First-principles data

TaRuCu2 [I4/mmm], (100) surface, 3.6 Å film
functional: N12
D(E) averaged from about 0.2 eV below to about 0.2 eV above EF: 0.669 states/eV per atom

CoCuBaF6 [No. 5], neutral F-site vacancy (VF) (site 3 of 3), periodic cell with 27 atoms
functional: LC-ωPBE
remark: doubtful
calculated largest eigenvalue gap in the neighborhood of the Fermi level: 5.199 eV

VAu5 [P2/m]
functional: GGA-PBEsol
cell volume per atom: 16.6 Å3/atom

(110)-oriented CdMgSSe surface [No. 31], thickness t = 10.8 Å
functional: TASK
electron affinity: 2.77 eV

Zn3Pt4Ta [No. 123]
functional: MS-B86bl
D(E) averaged from about 0.4 eV below to about 0.4 eV above EF: 0.346 states/eV per atom

nickel disilicide (NiSi2) [No. 225], vanadium at the Si position, x_V = 6.25%
functional: r2SCAN meta-GGA
cell parameter a: 5.391 Å
⟨dNN⟩ (dopant site, 4-fold coordination): 2.361 Å
relative change in volume per atom: 0.379 %

tungsten trioxide (WO3) [No. 221]
functional: DFT-LDA
calculated largest eigenvalue gap in the neighborhood of the Fermi level: 0.538 eV
calculated gap between the highest occupied and lowest unoccupied levels: 0.538 eV
measured: WO3 (monoclinic, P21/c): band gap 2.8 eV

copper germanide (Cu3Ge) [No. 194], Ag at the Cu position (AgCu), sublattice concentration 1/18
functional: DFT-LDA
remark: doubtful: it includes the strain energy of another functional's geometry
energy of substitution: 0.54 eV

InZn2AuLa [No. 119], Pb at the In position (PbIn), sublattice concentration 1/5
functional: r2SCAN+rVV10+SOC
D(E) averaged from about 0.4 eV below to about 0.4 eV above EF: 0.554 states/eV per atom

Rh3Ti, (111) thin film, ≈13 Å thick, Rh → Zn substitution at the outermost Rh sites
functional: r2SCAN meta-GGA
calculated band-gap energy: 0.00 eV

TiTaC [P3m1], (11-20) surface, 7.6 Å film
functional: GGA-PBEsol
surface energy: 3.24 J/m²

NiCuZr4 [No. 97]
functional: OFR2
D(E) averaged from about 0.4 eV below to about 0.4 eV above EF: 1.195 states/eV per atom

(110)-oriented Al2CuNi2Pt surface [No. 99], thickness t = 4.1 Å
functional: WC
remark: doubtful: it includes the strain energy of another functional's geometry
surface energy: 1.90 J/m²

(10-10)-oriented Cu2Ni7 surface [No. 189], thickness t = 11.7 Å
functional: GGA-PBEsol
work function φ: 5.11 eV

(10-10)-oriented InCuSc surface [No. 189], thickness t = 19.0 Å
functional: vdW-DF2
remark: doubtful: it includes the strain energy of another functional's geometry
surface energy: 0.99 J/m²

IrLa4Se2S [No. 10], Cl at the Se position (ClSe) (site 2 of 2), sublattice concentration 1/8
functional: r2SCAN+SOC
D(E) averaged from about 0.4 eV below to about 0.4 eV above EF: 0.669 states/eV per atom

V2MnBr6 [C2/m], neutral Mn-on-V antisite, 27-atom cell
functional: DFT-LDA
remark: not the ground state
total magnetic moment per cell: 34.91 μ_B
maximum atom-resolved spin moment: 4.604 μ_B

(110)-oriented MgCa4 surface [No. 87], thickness t = 20.3 Å
functional: HSE06 hybrid DFT
remark: doubtful: it includes the strain energy of another functional's geometry
surface energy: 0.50 J/m²

ScRuSi [P-62m], Ga substituting for Si (9-fold site), 1 in 9
functional: r2SCAN meta-GGA
cell parameter a: 6.926 Å
c-axis lattice parameter: 3.346 Å
⟨dNN⟩ (dopant site, 9-fold coordination): 2.700 Å
relative change in volume per atom: 0.573 %

famatinite-type Cu3SbSe4, Re at the Cu position (ReCu) (site 2 of 2), sublattice concentration 1/12
functional: r2SCAN meta-GGA
D(E) averaged from about 0.4 eV below to about 0.4 eV above EF: 0.400 states/eV per atom

Co8NbTa2Ti [No. 25], neutral Co-site vacancy (VCo) (site 3 of 4), periodic cell with 24 atoms
functional: r2SCAN meta-GGA
remark: doubtful
average outward displacement of the defect's nearest neighbors: -0.087 Å
maximum host-atom displacement: 0.119 Å

(11-20)-oriented LaKSSe surface [No. 160], thickness t = 10.8 Å
functional: HSE06 hybrid DFT
IP: 4.82 eV

(11-20)-oriented Pd2Mo surface [No. 166], thickness t = 11.0 Å
functional: OFR2
remark: doubtful: it includes the strain energy of another functional's geometry
surface energy: 1.99 J/m²

Cu6TiGeSe8 [No. 119], neutral Se-site vacancy (VSe) (next to 3 Cu and 1 Ti), pure-element reservoirs, 32-atom supercell
functional: MS1
remark: doubtful: it includes the strain energy of another functional's geometry
formation energy E_f: 2.02 eV

AuAsTe [No. 2]
functional: GGA-PBEsol
lowest zone-center optical phonon frequency (negative if imaginary): 47.09 1/cm

bismuth niobate (BiNbO4) [No. 15], (010) slab, thickness t = 11.2 Å
functional: r2SCAN meta-GGA
IP: 7.56 eV

Al2In3PSb4 [No. 8]
functional: MACE-MPA-0 (machine-learned potential)
remark: without LO-TO splitting
top zone-centre optical mode: 376 1/cm

wurtz-stannite CdAg2SiS4, Hg at the Cd position (HgCd), sublattice concentration 1/4
functional: HISS
calculated largest eigenvalue gap in the neighborhood of the Fermi level: 2.561 eV
calculated gap between the highest occupied and lowest unoccupied levels: 2.561 eV
measured: undoped CdAg2SiS4 (Pmn21): band gap 2.56 eV (powder, diffuse reflectance)

Ca2NiCu [R3m]
functional: r2SCAN meta-GGA
cell parameter a: 4.065 Å
c-axis lattice parameter: 21.58 Å
density ρ: 3.266 g/cm³
average nearest-neighbor distance ⟨dNN⟩: 2.663 Å
minimum interatomic distance: 2.347 Å

HfMg2O4 [No. 227], neutral Hf-site vacancy (VHf), pure-element reservoirs, 28-atom supercell
functional: DFT-LDA
remark: doubtful: it includes the strain energy of another functional's geometry
formation energy E_f: 14.53 eV

sulfur trioxide (SO3) [No. 14]
functional: HSE06 hybrid DFT
calculated largest eigenvalue gap in the neighborhood of the Fermi level: 7.489 eV
calculated gap between the highest occupied and lowest unoccupied levels: 7.489 eV

RuTiSr3O7 [No. 107], neutral Sr-site vacancy (VSr) (site 1 of 3), periodic cell with 48 atoms
functional: r2SCAN meta-GGA
remark: doubtful
D(E) averaged from about 0.4 eV below to about 0.4 eV above EF: 0.135 states/eV per atom
spin polarization P close to the Fermi level: -86.45 %
total magnetic moment per cell: 10.1 μ_B